Calculations on InAl4N5 [R-3m] (-1.6% biaxial strain in the (0001) plane) with HSE06 yield a calculated band gap of 4.29 eV. When Al0.8In0.2N (alloy, P63mc) is measured, the band gap is 4.24 eV (film, along c, 300 K, spectroscopic ellipsometry). Calculations on Ti6O [#65] with revTPSS yield a V/N of 14.8 Å^3/atom. In the lab, Ti6O (P-31m) shows a volume of 15.43 Å³/atom (diffraction). With PBEsol, we obtain for RbGaTe2 [#140] a B0 of 19 GPa. With PET-OMAD-S (machine-learned potential), we obtain for Cu2CdGeS2Se2 [#42] (-3.6% biaxial strain parallel to (001)) a wavenumber of the lowest-lying optical phonon at the Brillouin zone centre (negative if imaginary) of 41.28 1/cm. With r2SCAN, we obtain for ordered Hf0.5Zr1.5Pd [#99] a V/N of 19.8 Å^3/atom. With PET-OMat-S (machine-learned potential), we obtain for YScB4 [#191] (remark: without LO-TO splitting) a highest optical phonon frequency at Γ of 702 1/cm. Calculations on rhombohedral MoS2 (+1% [1-100] uniaxial strain) with r2SCAN+D3(BJ) yield a wavenumber of the lowest-lying optical phonon at the Brillouin zone centre (negative if imaginary) of 287.3 1/cm. With PBEsol, we obtain for Rh3NiGa2 [#164] (+0.75% shear deformation between [0001] and [11-20]) (remark: without LO-TO splitting) a highest optical phonon frequency at Γ of 247 1/cm. Calculations on YPdAs [#216] with PBEsol (remark: without LO-TO splitting) yield a highest optical phonon frequency at Γ of 191 1/cm. With BEEF-vdW, we obtain for GeH2 [P43212] a calculated minimum direct band gap of 1.760 eV. With PET-OMat-S (machine-learned potential), we obtain for LaTi2Ga4 [#139] a V/N of 18.8 Å^3/atom. With r2SCAN, we obtain for LiSeSbS [Pm] a V/N of 23.6 Å^3/atom. Calculations on PdPtGe [#129] with SevenNet-0 (machine-learned potential) (remark: without LO-TO splitting) yield a highest optical phonon frequency at Γ of 240 1/cm. Calculations on Ti3Ir2Pt [#123] with r2SCAN yield a formation energy of -0.95 eV per atom. Calculations on W3Mo [Cmcm] with HSE06 yield a calculated band gap of 0.00 eV. With r2SCAN, we obtain for ordered Si0.5Ge0.5 [#4] a distance from germanium to the closest atom in its first coordination shell of 2.415 Å and a distance from Ge to its farthest first-shell neighbor of 2.482 Å. Calculations on Cs2NaGaH6 [#225] (lattice parameters set to Cs2NaInH6 values) with r2SCAN+D3(BJ) yield a wavenumber of the lowest-lying optical phonon at the Brillouin zone centre (negative if imaginary) of 71.49 1/cm, a one-third of the trace of the high-frequency dielectric tensor of 3.651, a directionally averaged long-wavelength refractive index of 1.911 and a birefringence (ne − no) of 0.000. With PBEsol, we obtain for chalcopyrite-type CuPN2 (+1.5% [110] uniaxial strain) a strain energy per atom of 1.707 meV atom⁻¹ and a σ_uniaxial (tensile > 0) of 3.972 GPa. With r2SCAN, we obtain for Li5CuO4 [#12] (-1.5% biaxial strain parallel to (100)) a calculated band gap of 1.42 eV. With r2SCAN+rVV10, we obtain for PbC2O4 [#15] a density of 5.425 g/cm^3, a mean distance to the closest neighbouring atom of 1.422 Å, a cell parameter a of 10.45 Å, a b-axis length of 5.319 Å, a unit-cell parameter c of 7.739 Å and a conventional unit cell angle β of 122.8 deg. Calculations on Zr2NbC2N [I4/mmm] with MACE-MPA-0 (machine-learned potential) yield a B0 of 275 GPa. Calculations on CaZn2PI3 [Pm] with LDA (remark: doubtful) yield an electron band mass of 0.43 mₑ. With HSE06, we obtain for CuS [P63mc] a calculated band gap of 0.00 eV. With PBEsol, we obtain for TlSbF6 [#166] (+4.5% shear deformation between [1-100] and [11-20]) a calculated band gap of 4.23 eV.